DFT results

Experiment gives SnSe2 (P-3m1) a smallest direct gap of 1.62 eV (CdI2 type, single crystal, 300 K, forbidden direct transitions, optical absorption edge). With PBE+D3, we obtain for 1T-SnSe2 a calculated smallest direct gap of 0.771 eV.

Experiment gives In (I4/mmm) a work function of 4.09 eV (polycrystal, photoelectric effect). With WC, we obtain for the body-centered tetragonal In (100) surface (t_film = 8.4 Å) a work function of 3.95 eV.

With PBE0@PBE, we obtain for the LiBC (11-20) surface (P63/mmc) (t_film = 6.9 Å) a calculated smallest direct gap of 2.308 eV.

With GFN1-xTB (tight binding), we obtain for a neutral Pt antisite on the Se site (site 2 of 2) in Pt3S2Se4 (P-3m1) (cell size N_atoms = 36) a density of states within about 0.4 eV of the Fermi level of 0.290 states/eV per atom.

Calculations on Sb substituting for Mo in MoSiC2 (P-4m2) (1 in 8) with LDA yield a density of states within about 0.4 eV of the Fermi level of 0.584 states/eV per atom.

With PBE, we obtain for ordered ScTa0.5Nb0.5N2O (Amm2) a shear modulus (Hill average) of 36.13 GPa, a Young's modulus (Hill average) of 100.2 GPa, a highest zone-centre vibration of the computed cell of 840.1 cm⁻¹, an energy of mixing from ScNbN2O and ScTaN2O in the Cmmm structure of 0.287 meV/atom, a Poisson's ratio (Hill average) of 0.387 and a longitudinal speed of sound in a polycrystal of 6.564 km/s.

Calculations on a neutral Te-site vacancy (4-fold site) in TlInTe5 (I-4) (cell size N_atoms = 28) with PBEsol (remark: doubtful: the moment doesn't fit the electron count, so bands are partly filled on this k-mesh) yield a net spin moment of the cell of 1.375 μB and a largest spin moment on one atom of 0.103 μB.

With PBE+D3(BJ), we obtain for a two-dimensional (2D) nanosheet of HfPtS4 (P2/m) (N = 3 layers) (remark: doubtful: the cells may differ in a second way, such as a distortion that only some of them made, so their differences needn't come from the stated change) an ionization potential of 6.02 eV.

With r2SCAN+rVV10, we obtain for ordered MoSe0.5Te1.5 (P3m1) a lattice constant a of 3.481 Å and a lattice constant c of 13.90 Å.

With LDA, we obtain for In replacing Ti in TiO2 (I4/mmm) (x_In = 8.33%) (remark: doubtful: the moment doesn't fit the electron count, so bands are partly filled on this k-mesh) a net spin moment of the cell of 0.852 μB and a largest spin moment on one atom of 0.132 μB.

With LDA, we obtain for a neutral Ga vacancy in GaAlNAs (P3m1) (36-atom cell) a density of states within about 0.4 eV of the Fermi level of 0.120 states/eV per atom.

When Ni3Pb2S2 (R-3m) is measured, the volume is 17.51 Å³/atom (diffraction). With SevenNet-0 (machine-learned potential), we obtain for shandite Ni3Pb2S2 a volume of 18.2 Å³/atom.

With PBEsol, we obtain for PbAl2O4 (Ama2) a formation energy of -2.50 eV/atom.

With PBEsol, we obtain for a neutral O-site vacancy (site 3 of 3) in Ga2TiO5 (C2/c) (32 atoms per supercell, pure elements as reference) (remark: doubtful: it includes the strain energy of another functional's geometry) a formation energy of 4.88 eV.

Calculations on Ti4AgCu (P4/mmm) with MACE-MPA-0 (machine-learned potential) yield a volume of 16.3 Å³/atom.

In experiments on GeS (orthorhombic (GeS-type, Pnma)), the ionisation energy is 5.7 eV (photoemission). With PBE0@PBE, we obtain for a sheet of orthorhombic GeS (Pnma) (1 layer) an ionization potential of 5.64 eV.

Calculations on a slab cut parallel to the (110) plane of BN (≈9 Å thick, B → Al substitution at the outermost B sites) with HSE06@PBE yield a calculated band gap of 1.41 eV.

Calculations on Si3C (P-4m2) with PBE yield a density of states within about 0.4 eV of the Fermi level of 0.120 states/eV per atom.

With MACE-MPA-0 (machine-learned potential), we obtain for Cu substituting for Co in fluorite-type CoSi2 (Fm-3m) (1 in 8) a substitution energy of 2.06 eV.

Calculations on the NbVN2 (11-20) surface (P3m1) (t_film = 9.2 Å) with PBEsol yield a mean distance to the nearest neighbour of 1.882 Å, a distance between the film's outermost nuclei of 7.832 Å and a shortest distance between two atoms of 1.814 Å.

Calculations on ordered Ge1.5Sn0.5SiN4 (C2) with PBEsol yield a mean electronic relative permittivity of 5.682.

With PBEsol, we obtain for the full-Heusler Co2ZrGa (110) surface (Fm-3m) (t_film = 6.3 Å) a work function of 4.22 eV.

Calculations on Mg2Cd2Zn3HgTe8 (Cm) with PBE yield a hole mass (harmonic mean over directions) of 0.196 m_e and an energy of mixing from MgCdHg2Te4 and MgCdZn2Te4 in the Pmm2 structure of 1.539 meV/atom.

With r2SCAN+D3(BJ), we obtain for a two-dimensional (2D) nanosheet of ordered In0.5Ga0.5Se (R3m) (N = 4 layers) a calculated smallest direct gap of 0.958 eV.